InTe in Fm$\bar{3}$m / rev-vdW-DF2 / formation energy -0.30 eV per atom; vs expt.: InTe (I4/mcm): formation enthalpy = -71.2 kJ/mol, or -0.369 eV/atom (298.15 K, direct synthesis in a calorimetric bomb)
YCd$_{4}$O(BO$_{3}$)$_{3}$ in Cm / r2SCAN0 / formation energy -2.29 eV per atom
MgNi$_{3}$C in Pm$\bar{3}$m / LAK / formation energy 0.00 eV per atom
Rb$_{3}$Ti$_{3}$O(PO$_{4}$)$_{3}$(P$_{2}$O$_{7}$) in Pca2$_{1}$ / GGA-PBEsol / formation energy -2.61 eV per atom
SbTeI in C2/m / OFR2 / formation energy -0.23 eV per atom; vs expt.: formation enthalpy = -55.9 kJ/mol (at 298 K, by electromotive force measurements)
CoSb$_{3}$ in Im$\bar{3}$ / LDA / formation energy -0.25 eV per atom; vs expt.: formation enthalpy = -67 kJ/mol (skutterudite)
Mn$_{2}$Mo$_{3}$O$_{8}$ in P6$_{3}$mc / HSEsol / formation energy -2.07 eV per atom
AgBiP$_{2}$Se$_{6}$ in R$\bar{3}$ / B3LYP (remark: it relaxed far from the starting structure) / formation energy -0.23 eV per atom